{"compound": "Pd2BaPSb", "space_group": "P4mm", "system": "ε_biax = +1% in the (001) plane", "method": "DFT-PBE", "N(E) within ~0.2 eV of EF [states/eV per atom]": 0.314, "E_strained − E_unstrained [meV per atom]": 1.581, "mean in-plane stress σ∥ (positive = tensile) [GPa]": 1.134}
{"compound": "Ba2InSbO6", "space_group": "P4/mmm", "method": "DFT-r2SCAN", "bulk modulus K [GPa]": 139}
{"compound": "double perovskite CuSr2TeO6", "system": "ε_biax = +2.4% in the (001) plane", "expt.": "unstrained CuSr2TeO6 (I4/m): ordered moment = 0.69 μB (for Cu, at 1.5 K, by neutron diffraction)", "method": "DFT-PBEsol", "largest single-site spin moment (m_max) [μB]": 0.618, "E_strained − E_unstrained [meV per atom]": 6.659, "mean in-plane stress σ∥ (positive = tensile) [GPa]": 2.596}
{"compound": "MoSe3", "space_group": "Pm-3m", "method": "DFT-PBEsol", "E_f [eV/atom]": 0.18}
{"compound": "Lu2YTiO6", "space_group": "R32", "method": "DFT-PBEsol", "largest single-site spin moment (m_max) [μB]": 0.762}
{"compound": "Hf4CN2", "space_group": "I-4m2", "system": "ε_biax = -2.4% in the (100) plane", "method": "LAK", "N(E) within ~0.2 eV of EF [states/eV per atom]": 0.421}
{"compound": "α-Ga4GeO8", "space_group": "C2/m", "system": "at 6 GPa", "method": "DFT-PBE", "longest Ga bond length in the first coordination shell [Å]": 2.081, "(V − V0)/V0 [%]": -4.018}
{"compound": "AgSrAs", "space_group": "P63/mmc", "method": "DFT-r2SCAN", "min. optical phonon freq. at Γ (imag. as negative) [1/cm]": 59.22}
{"compound": "ZnPbSe2", "space_group": "P63mc", "method": "r2SCAN+rVV10", "conduction-band effective mass [m0]": 0.27}
{"compound": "WMo2O9", "space_group": "P-3m1", "system": "at 7.5 GPa", "method": "DFT-HSE06", "calculated Eg [eV]": 1.12}
{"compound": "Ba3In2O6", "space_group": "I4/mmm", "system": "-0.8% biaxial strain in the (100) plane", "expt.": "unstrained Ba3In2O6 (I4/mmm): volume = 17.29 Å³/atom (diffraction)", "method": "DFT-PBEsol", "V/N [Å^3/atom]": 17.2}
{"compound": "ScY2NaS4", "space_group": "C2/m", "system": "-1.5% uniaxial deformation along [010]", "method": "DFT-PBE", "calculated Eg [eV]": 0.00}